DFT results

At the r2SCAN+rVV10 level, SiSeS (space group Ima2) shows a vibrational contribution to the free energy at 298 K of 0.0 meV atom⁻¹.

At the r2SCAN+rVV10 with HSE06 band edges level, Fm-3m PbSe(110) with a Pn-3m Cu2O(110) overlayer (remark: this method missed its lab check) shows a conduction band offset E_c(Cu2O) − E_c(PbSe) of 1.59 eV.

At the DFT (r2SCAN) level, the 197Au Mössbauer spectrum of CaAuInAl (space group Cmc21) shows a gold quadrupole splitting Δ of 0.83 mm/s, an Au-site V_zz of 6.91 ×10²¹ V/m² and an EFG asymmetry (Au) of 0.94.

According to r2SCAN+rVV10, C26H22Cl2IrN6 (space group P-1) has a cell volume per atom of 11 Å3/atom. In the lab, it shows a volume of 11.11 Å³/atom (298 K, diffraction).

At the r2SCAN+SOC level, VPd14Al (space group P4/mmm) shows a MAE/V of -0.036 MJ/m³ and a magnetocrystalline anisotropy energy of -0.053 meV per magnetic atom.

According to r2SCAN+SOC, NiIr2Pt (space group P4mm) has a MAE/V of -4.38 MJ/m³ and a magnetocrystalline anisotropy energy of -1.5 meV per magnetic atom.

At the DFT (r2SCAN) level, Na3Y(CO3)3 (space group Ama2) shows a √⟨u_a²⟩ of Na at 298 K of 0.131 Å, a root-mean-square displacement of sodium atoms along b at 298 K of 0.097 Å, a root-mean-square displacement of sodium along the c axis at 298 K of 0.124 Å, a √⟨u_a²⟩ of Y at 298 K of 0.076 Å, a root-mean-square displacement of yttrium atoms along b at 298 K of 0.072 Å and a root-mean-square displacement of yttrium along the c axis at 298 K of 0.079 Å.

According to r2SCAN+SOC, Hf3Co2Rh (space group P4/mmm) has a Rh orbital magnetic moment (spin quantization axis along a) of 0.015 μB.

According to DFT (r2SCAN), MnRhPtGa (space group Pmmm) has an EFG asymmetry (Mn) of 0.01 and an EFG asymmetry (Rh) of 0.33.

At the DFT (r2SCAN) level, BaSr2Zn2 (space group C2/c) shows a DOS at the Fermi level of 0.64 per eV per atom.

At the DFT (r2SCAN) level, Ca2PtZn4Ge3 (space group P-4m2) shows a Pt-site V_zz of -10.5 ×10²¹ V/m² and an EFG asymmetry (Pt) of 0.00.

According to r2SCAN+rVV10, SiH (space group P-3m1) (at 300 K) has a median heat-carrier MFP of 27 nm, a v_median of heat-carrying phonons of 4.1 km/s and a median lifetime of the phonons responsible for heat conduction of 6.7 ps.

At the DFT (r2SCAN) level, TaNiRuPt (space group Pmmm) shows an EFG asymmetry (Ta) of 0.43.

At the r2SCAN+SOC level, Fe2Pt (space group Immm) shows a MAE/V of 1.80 MJ/m³, a magnetocrystalline anisotropy energy of 0.22 meV per magnetic atom, a magnetocrystalline anisotropy field μ₀H_A of 2.4 T, a magnetic hardness parameter κ of 0.80 and a theoretical (BH)_max of 700 kJ/m³.

According to hybrid DFT (HSE06), Ba3BiHf2O9 (space group P-3m1) has a theoretical minimum direct band gap of 1.30 eV and a bandgap calculated with spin–orbit coupling (SOC) of 1.27 eV.

According to r2SCAN+SOC, CuMo2SbO8 (space group C2/c) (remark: The undoped crystal's own electrons and holes change the coefficient by 10 μV/K or more up to 10¹⁹ per cm³ at 600 K and up to 10²⁰ at 900 K, and the second set's often at heavier doping and lower temperature too. Those values, of which some even have their sign reversed, hang on the gap, and on giving electrons and holes the same relaxation time. r2SCAN usually makes a gap too narrow. HSE06 gives these bands a gap of 1.51 eV; The holes are so heavy that they may hop rather than move in bands, which the calculation assumes) has a smallest eigenvalue of the σ/τ tensor at zero doping and 600 K of 0.0019 ×10¹⁸ per Ω m s and a smallest eigenvalue of the σ/τ tensor at zero doping and 900 K of 0.030 ×10¹⁸ per Ω m s.

At the HSE06+SOC level, BaAl2Te4 (space group P4/nbm) shows an intrinsic S_aa(900 K) of -634 uV/K and a thermoelectric power of the undoped crystal parallel to the c axis at 900 K of -487 uV/K.

At the r2SCAN+rVV10 with HSE06 band edges level, monolayer BiClTe stacked on monolayer In2Se3-tet shows a conduction band offset E_c(BiClTe) − E_c(In2Se3-tet) of -0.567 eV.

According to r2SCAN+SOC, V4Fe (space group C2/m) has a MAE/V of 0.071 MJ/m³ and a magnetocrystalline anisotropy energy of 0.0094 meV per magnetic atom.

At the hybrid DFT (HSE06) level, K3BiF7 (space group Cm) shows a maximum magnitude of the atomic-sphere moment μ(Bi) of 0.16 μB and a maximum magnitude of the atomic-sphere moment μ(F) of 0.12 μB.

According to r2SCAN+SOC, Ca2YNi9 (space group R-3m) has a m_orb(Y) for M ∥ c of -0.004 μB.

According to DFT (r2SCAN), PdPt2AuO6 (space group Cmmm) has an Au-site V_zz of -25.9 ×10²¹ V/m², an EFG asymmetry (Au) of 0.75, an absolute value of eQV_zz/h at the gold nucleus of 342 MHz and a highest nuclear quadrupole resonance frequency of gold of 186 MHz.

According to r2SCAN with HSE06 band edges, a manganese atom occupying a titanium lattice site (Mn_Ti) in orthorhombic barium titanate (remark: By its imaginary polar vibration the perfect crystal would distort at 0 K, and these numbers are for the undistorted form) has a free-to-bound emission linewidth at room temperature (hole capture in charge state -1) of 0.69 eV.

At the DFT (r2SCAN) level, IrAsO4 (space group I4_1md) shows an Ir-site V_zz of -12.4 ×10²¹ V/m², an EFG asymmetry (Ir) of 0.51, an absolute value of eQV_zz/h at the iridium nucleus of 244 MHz and a highest nuclear quadrupole resonance frequency of iridium of 127 MHz.